Cd2Hg2Se3Te (Pm) by DFT-PBEsol => length of lattice vector a 7.171 Å, lattice parameter b 4.389 Å, c lattice constant 7.597 Å, calculated density 6.880 g/cm3, nearest-neighbor distance averaged over all atoms 2.666 Å, angle between the a and c axes of the conventional cell 90.02 deg
Cu2CdSnTe4 (I-42m), at 1 GPa by DFT-PBEsol => length of lattice vector a 6.162 Å, c lattice constant 12.20 Å, calculated density 6.227 g/cm3, nearest-neighbor distance averaged over all atoms 2.602 Å, shortest Te–X distance (X in the first shell) 2.538 Å, maximum distance from Te to its first-shell neighbors 2.796 Å [experimental value: Cu2CdSnTe4 (I-42m) at ambient pressure: a = 6.198, c = 12.256 Å (powder); Cu2CdSnTe4 (stannite, I-42m) at ambient pressure: density 6.127 g/cm³ (300 K, X-ray)]
AcN (P63mc), biaxial ε_∥ = +1.5%, (0001) plane by DFT-r2SCAN => length of lattice vector a 4.351 Å, c lattice constant 6.106 Å, calculated density 7.998 g/cm3, nearest-neighbor distance averaged over all atoms 2.552 Å, shortest N–X distance (X in the first shell) 2.552 Å, maximum distance from N to its first-shell neighbors 2.561 Å
hcp Re (P63/mmc) by DFT-PBEsol => length of lattice vector a 2.751 Å, c lattice constant 4.442 Å, calculated density 21.24 g/cm3, nearest-neighbor distance averaged over all atoms 2.730 Å [experimental value: a = 2.76, c = 4.458 Å (hexagonal), density 21.02 g/cm³ (given as specific gravity)]
Li2CdZnP2 (R3m), biaxial ε_∥ = +1%, (0001) plane by DFT-PBEsol => length of lattice vector a 4.186 Å, c lattice constant 20.26 Å, calculated density 4.110 g/cm3, nearest-neighbor distance averaged over all atoms 2.491 Å, shortest P–X distance (X in the first shell) 2.431 Å, maximum distance from P to its first-shell neighbors 2.671 Å
PbHfO2S (Pmm2) by DFT-PBEsol => length of lattice vector a 4.087 Å, lattice parameter b 5.102 Å, c lattice constant 4.087 Å, calculated density 8.764 g/cm3, nearest-neighbor distance averaged over all atoms 2.313 Å, shortest O–X distance (X in the first shell) 2.043 Å
4H-SiC (P63mc), biaxial ε_∥ = +1%, (0001) plane by DFT-PBEsol => length of lattice vector a 3.110 Å, c lattice constant 10.06 Å, calculated density 3.159 g/cm3, nearest-neighbor distance averaged over all atoms 1.895 Å, shortest Si–X distance (X in the first shell) 1.892 Å, maximum distance from Si to its first-shell neighbors 1.901 Å [experimental value: unstrained SiC (4H, P63mc): a = 3.079, c = 10.073 Å, density 3.211 g/cm³]
Fe6CoPt (P4/mmm), biaxial ε_∥ = +0.5%, (001) plane by DFT-PBEsol => length of lattice vector a 4.063 Å, c lattice constant 5.727 Å, calculated density 10.35 g/cm3, nearest-neighbor distance averaged over all atoms 2.464 Å, shortest Co–X distance (X in the first shell) 2.442 Å, maximum distance from Co to its first-shell neighbors 2.442 Å
Ba3ZrSn2O9 (P-3m1) by DFT-PBE => length of lattice vector a 5.927 Å, c lattice constant 7.261 Å, calculated density 6.651 g/cm3, nearest-neighbor distance averaged over all atoms 2.262 Å
ordered Ge0.5Si0.5O2 (I41md), ε_[001] = +1.5%, uniaxial by DFT-PBEsol => length of lattice vector a 6.066 Å, c lattice constant 5.660 Å, calculated density 5.253 g/cm3, nearest-neighbor distance averaged over all atoms 1.801 Å, shortest O–X distance (X in the first shell) 1.779 Å, maximum distance from O to its first-shell neighbors 1.896 Å
ordered Hg0.5Zn0.5Al3 (P4/mmm), biaxial ε_∥ = -2.4%, (110) plane by DFT-r2SCAN => length of lattice vector a 4.061 Å, c lattice constant 7.913 Å, calculated density 5.451 g/cm3, nearest-neighbor distance averaged over all atoms 2.778 Å, shortest Zn–X distance (X in the first shell) 2.771 Å, maximum distance from Zn to its first-shell neighbors 2.941 Å
La5YO9 (P3m1), -1.2% biaxial strain in the (0001) plane by DFT-PBE => length of lattice vector a 3.852 Å, c lattice constant 18.65 Å, calculated density 6.426 g/cm3, nearest-neighbor distance averaged over all atoms 2.389 Å, shortest La–X distance (X in the first shell) 2.320 Å, maximum distance from La to its first-shell neighbors 2.688 Å
Pd3HgCd3Sn (Pm), biaxial ε_∥ = -1%, (100) plane by DFT-PBE => length of lattice vector a 5.822 Å, lattice parameter b 4.449 Å, c lattice constant 6.011 Å, calculated density 10.69 g/cm3, nearest-neighbor distance averaged over all atoms 2.780 Å, shortest Pd–X distance (X in the first shell) 2.751 Å
ordered Sc0.5Al0.5N (I41/amd) by DFT-PBEsol => length of lattice vector a 4.349 Å, c lattice constant 8.360 Å, calculated density 4.198 g/cm3, nearest-neighbor distance averaged over all atoms 2.042 Å, shortest N–X distance (X in the first shell) 1.997 Å, maximum distance from N to its first-shell neighbors 2.183 Å
M'-type YTaO4, under 2.5 GPa by DFT-PBE => length of lattice vector a 5.129 Å, lattice parameter b 5.474 Å, c lattice constant 5.318 Å, calculated density 7.475 g/cm3, nearest-neighbor distance averaged over all atoms 1.986 Å, shortest Y–X distance (X in the first shell) 2.286 Å [experimental value: YTaO4 (M' monoclinic, P2/c): density 7.55 g/cm³ (lightly doped phosphor); YTaO4 (P2/c): a = 5.109, c = 5.296 Å (powder, synchrotron X-ray diffraction, on the paper's own axes)]
AlTaSe4 (P-6m2), at 1.5 GPa by PBE+D3(BJ) => length of lattice vector a 3.450 Å, c lattice constant 23.51 Å, calculated density 7.179 g/cm3, nearest-neighbor distance averaged over all atoms 2.564 Å, shortest Ta–X distance (X in the first shell) 2.594 Å, maximum distance from Ta to its first-shell neighbors 2.601 Å
Ca2Ge (P63/mmc) by DFT-PBEsol => length of lattice vector a 5.066 Å, c lattice constant 6.919 Å, calculated density 3.300 g/cm3, nearest-neighbor distance averaged over all atoms 3.082 Å
Cu2O (Pn-3m), at 6 GPa by DFT-PBEsol => length of lattice vector a 4.173 Å, calculated density 6.537 g/cm3, nearest-neighbor distance averaged over all atoms 1.807 Å, shortest Cu–X distance (X in the first shell) 1.807 Å, maximum distance from Cu to its first-shell neighbors 1.807 Å [experimental value: Cu2O (cubic cuprite, Pn-3m) at ambient pressure: a = 4.267 Å (powder X-ray diffraction); Cu2O (cubic, Pn-3m) at ambient pressure: density 6 g/cm³ (298 K)]
Hf2N2O (C2/c), biaxial ε_∥ = -1%, (001) plane by DFT-r2SCAN => length of lattice vector a 9.417 Å, lattice parameter b 5.330 Å, c lattice constant 5.740 Å, calculated density 10.89 g/cm3, nearest-neighbor distance averaged over all atoms 2.066 Å, shortest O–X distance (X in the first shell) 2.114 Å
GdDy2NbO7 (Cmcm) by PBE+U => length of lattice vector a 7.499 Å, lattice parameter b 10.58 Å, c lattice constant 7.569 Å
frohbergite (FeTe2) by rev-vdW-DF2 => length of lattice vector a 5.244 Å, lattice parameter b 6.236 Å, c lattice constant 3.868 Å, calculated density 8.166 g/cm3, nearest-neighbor distance averaged over all atoms 2.545 Å, closest interatomic contact involving iron 2.545 Å [experimental value: a = 5.29, b = 6.27, c = 3.86 Å (on the paper's own axes), density 8.094 g/cm³ (300 K)]
Eu3Ir4In4 (I-43m) by PBE+U => length of lattice vector a 8.194 Å
ordered Ge0.25Si0.75 (R3m), biaxial ε_∥ = -2%, (0001) plane by DFT-PBEsol => length of lattice vector a 3.811 Å, c lattice constant 19.21 Å, calculated density 3.235 g/cm3, nearest-neighbor distance averaged over all atoms 2.347 Å, shortest Si–X distance (X in the first shell) 2.339 Å, maximum distance from Si to its first-shell neighbors 2.404 Å
Hf3TiB4 (Cmmm), at 3 GPa by DFT-PBEsol => length of lattice vector a 6.641 Å, lattice parameter b 9.404 Å, c lattice constant 3.334 Å, calculated density 9.993 g/cm3, nearest-neighbor distance averaged over all atoms 2.319 Å, shortest Hf–X distance (X in the first shell) 2.353 Å
Cu2HfVO4 (P4/mmm), under 4 GPa by DFT-PBEsol => length of lattice vector a 4.298 Å, c lattice constant 4.259 Å, calculated density 8.875 g/cm3, nearest-neighbor distance averaged over all atoms 2.130 Å, shortest V–X distance (X in the first shell) 2.130 Å, maximum distance from V to its first-shell neighbors 2.149 Å
Ni3Sn3Sb (Cm), +0.5% biaxial strain in the (100) plane by DFT-PBE => length of lattice vector a 12.24 Å, lattice parameter b 4.112 Å, c lattice constant 5.350 Å, calculated density 8.365 g/cm3, nearest-neighbor distance averaged over all atoms 2.618 Å, shortest Sn–X distance (X in the first shell) 2.557 Å
Fe13Sn3 (Pm-3m), under 2.5 GPa by DFT-PBEsol => length of lattice vector a 5.825 Å, calculated density 9.091 g/cm3, nearest-neighbor distance averaged over all atoms 2.455 Å, shortest Sn–X distance (X in the first shell) 2.571 Å, maximum distance from Sn to its first-shell neighbors 2.571 Å, volume strain ε_V -1.452 %
BiInTa2Se8 (P2), under 0.5 GPa by PBE+D3(BJ) => length of lattice vector a 5.806 Å, lattice parameter b 7.839 Å, c lattice constant 6.436 Å, calculated density 7.469 g/cm3, nearest-neighbor distance averaged over all atoms 2.616 Å, shortest Bi–X distance (X in the first shell) 2.834 Å
SnSe2, isolated sheet by DFT-PBE => length of lattice vector a 3.869 Å, nearest-neighbor distance averaged over all atoms 2.746 Å, vertical height h between the lowest and highest atoms 3.193 Å
Hf2Mo3C5 (R-3m), +3% biaxial strain in the (0001) plane by DFT-PBEsol => length of lattice vector a 3.212 Å, c lattice constant 37.42 Å, calculated density 10.50 g/cm3, nearest-neighbor distance averaged over all atoms 2.215 Å, shortest C–X distance (X in the first shell) 2.154 Å, maximum distance from C to its first-shell neighbors 2.291 Å
Sc3Co2Si3 (Cmcm) by DFT-PBE => length of lattice vector a 3.929 Å, lattice parameter b 9.939 Å, c lattice constant 12.83 Å
Fe2Te3O8 (C2/c) by PBE+U => length of lattice vector a 12.83 Å, lattice parameter b 5.418 Å, c lattice constant 11.91 Å, angle between the a and c axes of the conventional cell 97.30 deg